Formula; Space group; Case; Method; Result; measured
InGaTe2; R3m; -; PBEsol+D3(BJ); single-crystal elastic constant C44 20.82 GPa; -
PdNiSi2; Pmn21; (100) biaxial strain, ε = -0.5%; DFT-PBE; "density of states within about 0.2 eV of the Fermi energy 0.260 states/eV per atom; elastic strain energy 0.376 meV per atom; mean biaxial stress (tension positive) -0.836 GPa"; -
TiNbN2; C2/m; uniaxial strain ∥ [010]: +1.5%, transverse dimensions constant; vdW-DF-cx; density of states within about 0.2 eV of the Fermi energy 0.413 states/eV per atom; -
CdSnSTe; P4/mmm; -; PET-OMat-S (machine-learned potential); cell volume per atom 27.2 A^3/atom; -
Sc3GaN4; P4/mmm; +3.6% [100]/[001] shear strain; DFT-PBEsol; "elastic strain energy 6.923 meV per atom; shear stress 5.704 GPa"; -
MgCr2O4; Cmc21; uniaxially strained by +1% along [001]; vdW-DF-C09; largest on-site spin moment 2.565 μB; unstrained MgCr2O4 (I41/amd): ordered moment = 2.08 μB (for Cr, neutron diffraction)
Ga2AlAsSb2; P3m1; -; DFT (r2SCAN); cell volume per atom 27.0 A^3/atom; -
CsSnCl2Br perovskite; P4/mmm; -; HSE06@PBE; calculated bandgap 1.06 eV; CsSnCl2Br (alloy, Pm-3m): band gap = 2.42 eV (diffuse reflectance)